DFT results

When a random substitutional alloy of Cu2CdSi0.5Ge0.5S4 (Pmn2_1, #31) is calculated with DFT (r2SCAN), the cell volume per atom is 19 Å3/atom.
We ran DFT (r2SCAN) on monoclinic Ag3InP2O8 (C2/m, #12) and found that its cell volume per atom is 13 Å3/atom.
We ran DFT (r2SCAN) on monoclinic V2CaO6 (C2/m, #12) and found that its cell volume per atom is 14 Å3/atom.
In the lab, In6S7 (P21/m) shows a volume of 22.86 Å³/atom (diffraction). When monoclinic In6S7 (P2_1/m, #11) is calculated with DFT (r2SCAN), the cell volume per atom is 23 Å3/atom.
We ran r2SCAN+rVV10 on monoclinic HfTeS4 (C2/m, #12) and found that its cell volume per atom is 24 Å3/atom.
We ran DFT (r2SCAN) on a random alloy of Cr2.5V2.5Si3 (I4/mcm) and found that its cell volume per atom is 13 Å3/atom.
Measurements on SrTiO3 (Pm-3m) find a volume of 11.91 Å³/atom (diffraction). When SrTiO3 (R-3c) is calculated with DFT (r2SCAN), the cell volume per atom is 12 Å3/atom.
When orthorhombic Ti3C2N (Immm, #71) is calculated with DFT (r2SCAN), the cell volume per atom is 10 Å3/atom.
When orthorhombic V2P (Pnma, #62) is calculated with DFT (r2SCAN), the cell volume per atom is 13 Å3/atom.
When a random alloy of Sc0.2In1.8Si2O7 (C2/m) is calculated with DFT (r2SCAN), the cell volume per atom is 12 Å3/atom.
When a random substitutional alloy of CuAlxGa1−xSe2 (x = 0.625) (I-42d, #122) is calculated with DFT (r2SCAN), the cell volume per atom is 22 Å3/atom.
When orthorhombic Al4AgSe7 (Pmn2_1, #31) is calculated with r2SCAN+rVV10, the cell volume per atom is 28 Å3/atom.
We ran DFT (r2SCAN) on monoclinic GaBi2O5 (C2/c, #15) and found that its cell volume per atom is 15 Å3/atom.
We ran DFT (r2SCAN) on triclinic MgGe2O5 (P-1, #2) and found that its cell volume per atom is 10 Å3/atom.
We ran DFT (r2SCAN) on a random alloy of Zn0.5Cd0.5TiO3 (R-3) and found that its cell volume per atom is 11 Å3/atom.
We ran DFT (r2SCAN) on cubic Sr6GeO8 (Fm-3m, #225) and found that its cell volume per atom is 17 Å3/atom.
We ran r2SCAN+rVV10 on monoclinic ZnTeI (C2/m, #12) and found that its cell volume per atom is 33 Å3/atom.
When cubic Y2BaO4 (Fd-3m, #227) is calculated with DFT (r2SCAN), the cell volume per atom is 18 Å3/atom.
When Ta3TeIBr6 (P3m1) is calculated with r2SCAN+rVV10, the cell volume per atom is 28 Å3/atom.
When a random alloy of TaNbSe3 (P21/m) is calculated with DFT (r2SCAN), the cell volume per atom is 21 Å3/atom.
When a random substitutional alloy of Zr3.75Y1.25Si3 (P6_3/mcm, #193) is calculated with DFT (r2SCAN), the cell volume per atom is 20 Å3/atom.
We ran DFT (r2SCAN) on a random alloy of Co2FeGa0.25Si0.75 (Fm-3m) and found that its cell volume per atom is 11 Å3/atom.
When a random substitutional alloy of BixSc1−xFeO3 (x = 0.25) (R3c, #161) is calculated with r2SCAN+U, the cell volume per atom is 11 Å3/atom.
When monoclinic PuIBr (C2/m, #12) is calculated with r2SCAN+rVV10, the cell volume per atom is 35 Å3/atom.
When a random substitutional alloy of Co2Mn0.75V0.25Al (Fm-3m, #225) is calculated with DFT (r2SCAN), the cell volume per atom is 11 Å3/atom.
We ran r2SCAN+rVV10 on Sr2NiCu (P63/mmc) and found that its cell volume per atom is 29 Å3/atom.
We ran DFT (r2SCAN) on a random substitutional alloy of Cu2ZnGeS3.583Se0.417 (I-42m, #121) and found that its cell volume per atom is 19 Å3/atom.
We ran DFT (r2SCAN) on a random substitutional alloy of GdGaxSc1−xO3 (x = 0.625) (Pnma, #62) and found that its cell volume per atom is 12 Å3/atom.
When orthorhombic Ge5Te4S (Imm2, #44) is calculated with r2SCAN+rVV10, the cell volume per atom is 26 Å3/atom.
When Ca6CuN (C2/m) is calculated with r2SCAN+rVV10, the cell volume per atom is 30 Å3/atom.
When orthorhombic Ni2Tl3F7 (Cmmm, #65) is calculated with r2SCAN+U+rVV10, the cell volume per atom is 15 Å3/atom.
We ran DFT (r2SCAN) on a random alloy of Ba2Sn0.111Zr0.889O4 (I4/mmm) and found that its cell volume per atom is 17 Å3/atom.